Simulation summary

HSE12s run on Rb₂LiTeH (P4/mmm, tetragonal) finished: computed smallest direct gap = 2.210 eV
TASK run on GeSe₂ (R-3m, rhombohedral), using the HfSe₂ cell parameters finished: computed smallest direct gap = 0.462 eV [observed: unstrained GeSe2 (P21/c): band gap = 2.5 eV (crystalline)]
HSE06 run on BaSrH3I (C2/m) finished: computed smallest direct gap = 3.126 eV
PBEsol run on ordered Sc₀.₂₅Ga₀.₂₅Al₀.₅N (Pm, monoclinic), pressurized to 8 GPa finished: computed smallest direct gap = 3.263 eV
B3PW91 run on MgCdZn2Se4 (P3m1) finished: computed smallest direct gap = 2.328 eV
HSE06 run on Rb₂ZrCl₄Br₂ (I4/mmm, tetragonal), using the Rb₂TiCl₄Br₂ cell parameters finished: computed smallest direct gap = 4.218 eV [observed: unstrained Rb2ZrCl4Br2 (alloy, Fm-3m): optical gap = 3.78 eV (optical band gap)]
HSE06 run on Cs₂PtCl₆ (Fm-3m, cubic) finished: computed smallest direct gap = 3.599 eV [observed: optical gap = 2.16 eV (powder)]
r²SCAN run on Cd2AsI (I-42d), at 3 GPa finished: computed smallest direct gap = 1.253 eV